Calculated properties

- GaAl2N3 (P6_3mc): GGA-PBE lattice constant a 3.159 Å, lattice constant c 15.32 Å, density 4.158 g/cm³, mean distance to the nearest neighbour 1.917 Å, shortest distance from N to its first shell of neighbours 1.911 Å, longest distance from N to its first shell of neighbours 1.988 Å
- SnO2 (C2/c): PET-OMAD-S (machine-learned potential) volume 15.9 Å³/atom; vs expt.: SnO2 (P42/mnm): volume = 11.91 Å³/atom (diffraction)
- PbCdTe2 (P3m1): GGA-PBE density 5.739 g/cm³, mean distance to the nearest neighbour 2.929 Å, lattice constant a 4.672 Å, lattice constant c 8.797 Å, mean distance from the Te site to its first shell of neighbours 2.963 Å
- CoZnCrO4 (Imma): PBE+U net magnetic moment 0.00 μB/atom
- HfWN (P31m): DFT-LDA (remark: without LO-TO splitting) highest zone-center phonon frequency 656 cm-1
- VW2NbS8 (P3m1): vdW-DF2 net magnetic moment 0.07 μB/atom
- Ni2CuZn3 (P4/mmm), +2% biaxial strain in the (110) plane: AM05 density of states within about 0.2 eV of the Fermi level 0.353 states/eV per atom
- In4Ga3P2As5 (R3m): MACE-MPA-0 (machine-learned potential) elastic constant C44 21.60 GPa
- Ga3AlP2Sb2 (Amm2): GW (G0W0@PBE) calculated band gap 0.73 eV
- Mo4Ag (Fmmm): PET-MAD-S 1.6 (machine-learned potential) lowest optical phonon at the zone centre (negative if imaginary) 32.69 cm⁻¹
- Fe2PtNi (Pmmm), +1.2% uniaxial strain along [010]: SevenNet-0 (machine-learned potential) volume 12.4 Å³/atom
- CuNi (P4/mmm): GGA-PBEsol volume 10.8 Å³/atom